First-principles data

Hg<sub>2</sub>BeTe<sub>3</sub> (Cmc2<sub>1</sub>, no. 36), (100) surface plane by DFT (r2SCAN) => ionization energy 5.22 eV
NaUO3 (Pnma), (101) surface by DFT (r2SCAN) => ionization energy 2.96 eV
rock-salt GeSe (Fm-3m, no. 225), (100) surface plane by DFT (r2SCAN) => ionization energy 4.39 eV; vs experiment: GeSe (orthorhombic layered, Pnma): ionisation energy = 5.12 eV ((100) face, UPS)
brownmillerite Sr<sub>2</sub>In<sub>2</sub>O<sub>5</sub>, (010) surface plane by DFT (r2SCAN) => ionization energy 5.71 eV
Li2In(HPO4)(PO4) (P21), (101) surface by DFT (r2SCAN) => ionization energy 7.17 eV
NaYZn2F8 (I422), (112) surface by DFT (r2SCAN) => ionization energy 8.16 eV
La<sub>2</sub>Co<sub>2</sub>O<sub>3</sub>Te<sub>2</sub> (I4/mmm, no. 139), (105) surface plane by DFT (r2SCAN) => ionization energy 3.92 eV
C<sub>6</sub>H<sub>5</sub>OF (P2<sub>1</sub>, no. 4), (10-2) surface plane by r2SCAN+rVV10 => ionization energy 6.05 eV
ordered BeSe<sub>0.5</sub>S<sub>0.5</sub> (P-4m2, no. 115), (112) surface plane by DFT (r2SCAN) => ionization energy 6.44 eV
Ca<sub>3</sub>BiP (Pm-3m, no. 221), (110) surface plane by r2SCAN+rVV10 => ionization energy 2.63 eV
Na<sub>2</sub>CaI<sub>4</sub> (Cmmm, no. 65), (201) surface plane by r2SCAN+rVV10 => ionization energy 6.45 eV
ZnNi2O4 (I41/a), (110) surface by DFT (r2SCAN) => ionization energy 5.35 eV
Cs<sub>2</sub>Al<sub>2</sub>Sb<sub>2</sub>O<sub>7</sub> (P-3m1, no. 164), (0001) surface plane by DFT (r2SCAN) => ionization energy 4.02 eV
AuInI<sub>4</sub> (I-4, no. 82), (100) surface plane by r2SCAN+rVV10 => ionization energy 5.92 eV
HgCd4Te5 (R3m), (11-20) surface by r2SCAN+rVV10 => ionization energy 5.40 eV
PbZrO<sub>4</sub> (P2/c, no. 13), (010) surface plane by DFT (r2SCAN) => ionization energy 7.24 eV
CoAs2O6 (P-31m), (10-12) surface by DFT (r2SCAN) => ionization energy 6.33 eV
Cd5Te4S (R3m), (11-20) surface by r2SCAN+rVV10 => ionization energy 5.61 eV
MgAl<sub>2</sub>SiN<sub>4</sub> (Pmn2<sub>1</sub>, no. 31), (110) surface plane by DFT (r2SCAN) => ionization energy 5.06 eV
Ca<sub>3</sub>LaSb<sub>3</sub> (P2<sub>1</sub>3, no. 198), (100) surface plane by r2SCAN+rVV10 => ionization energy 4.24 eV
BaSrNI (R-3m, no. 166), (01-18) surface plane by r2SCAN+rVV10 => ionization energy 3.26 eV
Ca<sub>3</sub>MgTe<sub>4</sub> (Cmmm, no. 65), (201) surface plane by DFT (r2SCAN) => ionization energy 4.97 eV
ScAl(BO3)2 (R-3), (10-14) surface by DFT (r2SCAN) => ionization energy 7.34 eV
zinc-blende CdSe (F-43m, no. 216), (110) surface plane by DFT (r2SCAN) => ionization energy 5.96 eV; vs experiment: CdSe (phase not stated): ionisation energy = 6.62 eV (single crystal, (110) face, 1x1 surface)